{"compound": "β-manganese monoboride", "system": "under biaxial strain of -1% in the (100) plane", "method": "PET-OMat-S (machine-learned potential)", "remark": "without LO-TO splitting", "maximum zone-center phonon frequency (no LO-TO splitting) [cm⁻¹]": 772}
{"compound": "NbPt2Cu", "space_group": "P4/mmm", "method": "DFT-HSE06", "remark": "without LO-TO splitting", "maximum zone-center phonon frequency (no LO-TO splitting) [cm⁻¹]": 193}
{"compound": "rock-salt PbSe", "space_group": "Fm-3m", "method": "PET-OMat-S (machine-learned potential)", "remark": "without LO-TO splitting", "maximum zone-center phonon frequency (no LO-TO splitting) [cm⁻¹]": 25, "measured": "zone-centre TO phonon 44 cm⁻¹ (NaCl type, 77 K)"}
{"compound": "ordered Ga0.5Al0.5Te0.125Se0.875", "space_group": "P3m1", "system": "uniaxial strain ∥ [11-20]: +2%, transverse dimensions constant", "method": "PET-MAD-S 1.6+D3(BJ) (machine-learned potential)", "remark": "without LO-TO splitting", "maximum zone-center phonon frequency (no LO-TO splitting) [cm⁻¹]": 437}
{"compound": "MgAl2TiO6", "space_group": "R3", "system": "-3.6% uniaxial strain along [0001], other dimensions held", "method": "DFT-HSE06", "remark": "without LO-TO splitting", "maximum zone-center phonon frequency (no LO-TO splitting) [cm⁻¹]": 766}
{"compound": "SrPtTeO6", "space_group": "P312", "system": "(0001)-plane biaxial strain: -4.5%, cell clamped out of plane", "method": "r²SCAN+D3(BJ)", "remark": "without LO-TO splitting", "maximum zone-center phonon frequency (no LO-TO splitting) [cm⁻¹]": 737}
{"compound": "MnFe2Si", "space_group": "Fm-3m", "system": "-1.6% biaxial strain in the (110) plane", "method": "DFT-HSE06", "remark": "doubtful; without LO-TO splitting", "maximum zone-center phonon frequency (no LO-TO splitting) [cm⁻¹]": 323}
{"compound": "full-Heusler MnCo2Al", "system": "(111)-plane biaxial strain: +2.4%, cell clamped out of plane", "method": "DFT-r2SCAN", "remark": "without LO-TO splitting", "maximum zone-center phonon frequency (no LO-TO splitting) [cm⁻¹]": 348}
{"compound": "LaPtGe2Si", "space_group": "I4mm", "method": "DFT-HSE06", "remark": "without LO-TO splitting", "maximum zone-center phonon frequency (no LO-TO splitting) [cm⁻¹]": 363}
{"compound": "Ag3Cu", "space_group": "I4/mmm", "method": "DFT-PBEsol", "remark": "without LO-TO splitting", "maximum zone-center phonon frequency (no LO-TO splitting) [cm⁻¹]": 192}
{"compound": "mercuric selenide", "space_group": "Pnma", "system": "under biaxial strain of -1.5% in the (100) plane", "method": "r²SCAN+D3(BJ)", "remark": "without LO-TO splitting", "maximum zone-center phonon frequency (no LO-TO splitting) [cm⁻¹]": 201, "measured": "unstrained HgSe (F-43m): highest zone-centre phonon 133 cm⁻¹ (90 K, Raman scattering)"}
{"compound": "Cs2InBiIBr5", "space_group": "P1", "method": "DFT-r2SCAN", "remark": "doubtful; without LO-TO splitting", "maximum zone-center phonon frequency (no LO-TO splitting) [cm⁻¹]": 146}
{"compound": "BaPb2N2", "space_group": "P-3m1", "system": "on the lattice of BaCd2N2", "method": "DFT-PBEsol", "remark": "without LO-TO splitting", "maximum zone-center phonon frequency (no LO-TO splitting) [cm⁻¹]": 444}
{"compound": "CaRh3Ga2", "space_group": "P6/mmm", "method": "DFT-HSE06", "remark": "without LO-TO splitting", "maximum zone-center phonon frequency (no LO-TO splitting) [cm⁻¹]": 288}
{"compound": "Hg2Zn4S3Se3", "space_group": "P3m1", "system": "-2% uniaxial strain parallel to [0001]", "method": "DFT-r2SCAN", "remark": "without LO-TO splitting", "maximum zone-center phonon frequency (no LO-TO splitting) [cm⁻¹]": 338}
{"compound": "SrPtO3", "space_group": "P63mc", "method": "DFT-HSE06", "remark": "without LO-TO splitting", "maximum zone-center phonon frequency (no LO-TO splitting) [cm⁻¹]": 673}
{"compound": "La5AgS8", "space_group": "I-4", "method": "DFT-r2SCAN", "remark": "without LO-TO splitting", "maximum zone-center phonon frequency (no LO-TO splitting) [cm⁻¹]": 288}
{"compound": "RuIrNi2Al4", "space_group": "Pmm2", "method": "DFT-PBEsol", "remark": "without LO-TO splitting", "maximum zone-center phonon frequency (no LO-TO splitting) [cm⁻¹]": 384}
{"compound": "Be2CdZn2S5", "space_group": "R3m", "system": "external pressure of 8 GPa", "method": "DFT-r2SCAN", "remark": "without LO-TO splitting", "maximum zone-center phonon frequency (no LO-TO splitting) [cm⁻¹]": 679}
{"compound": "Rb3SeO4H", "space_group": "P-43m", "method": "SG4", "remark": "without LO-TO splitting", "maximum zone-center phonon frequency (no LO-TO splitting) [cm⁻¹]": 818}
{"compound": "TaCu5", "space_group": "P4/mmm", "method": "PET-MAD-S 1.6 (machine-learned potential)", "remark": "doubtful: it relaxed to a cell whose proportions differ from the given one's by over 8%; without LO-TO splitting", "maximum zone-center phonon frequency (no LO-TO splitting) [cm⁻¹]": 231}
{"compound": "LaH2I", "space_group": "R-3m", "method": "HSE06+D3(BJ)", "remark": "without LO-TO splitting", "maximum zone-center phonon frequency (no LO-TO splitting) [cm⁻¹]": 1098}
{"compound": "AuPd4", "space_group": "I4/mmm", "method": "optB88-vdW", "remark": "without LO-TO splitting", "maximum zone-center phonon frequency (no LO-TO splitting) [cm⁻¹]": 187}
{"compound": "wurtzite zinc(II) oxide", "system": "(10-10)-plane biaxial strain: -3%, cell clamped out of plane", "method": "Tersoff (force field)", "remark": "without LO-TO splitting", "maximum zone-center phonon frequency (no LO-TO splitting) [cm⁻¹]": 756, "measured": "ZnO (P63mc): highest zone-centre phonon 552 cm⁻¹ (the silent B1 mode, at 10 K, by inelastic neutron scattering, on a single crystal)"}
{"compound": "ordered Cd0.6Mg0.4Se0.2Te0.8", "space_group": "R3m", "method": "DFT-r2SCAN", "remark": "without LO-TO splitting", "maximum zone-center phonon frequency (no LO-TO splitting) [cm⁻¹]": 279}
{"compound": "RbBrF2", "space_group": "R-3m", "system": "under biaxial strain of -1.5% in the (0001) plane", "method": "r²SCAN+D3(BJ)", "remark": "without LO-TO splitting", "maximum zone-center phonon frequency (no LO-TO splitting) [cm⁻¹]": 461}
{"compound": "RuGe2", "space_group": "C2/m", "system": "at 20 GPa", "method": "HSE03", "remark": "without LO-TO splitting", "maximum zone-center phonon frequency (no LO-TO splitting) [cm⁻¹]": 400}
{"compound": "Pb6CdSTe6", "space_group": "R3m", "method": "DFT-HSE06", "remark": "without LO-TO splitting", "maximum zone-center phonon frequency (no LO-TO splitting) [cm⁻¹]": 191}
{"compound": "Ti3MoAl4", "space_group": "C2/m", "method": "DFT-PBEsol", "remark": "without LO-TO splitting", "maximum zone-center phonon frequency (no LO-TO splitting) [cm⁻¹]": 358}
{"compound": "LaMgNi2Ga2", "space_group": "P-3m1", "system": "external pressure of 3 GPa", "method": "PET-OMat-S (machine-learned potential)", "remark": "without LO-TO splitting", "maximum zone-center phonon frequency (no LO-TO splitting) [cm⁻¹]": 306}
{"compound": "Cu2MoBr6", "space_group": "R-3", "system": "under biaxial strain of -1.2% in the (0001) plane", "method": "r²SCAN+D3(BJ)", "remark": "without LO-TO splitting", "maximum zone-center phonon frequency (no LO-TO splitting) [cm⁻¹]": 228}
{"compound": "Sn5HgSe6", "space_group": "C2/m", "method": "DFT-PBEsol", "remark": "without LO-TO splitting", "maximum zone-center phonon frequency (no LO-TO splitting) [cm⁻¹]": 139}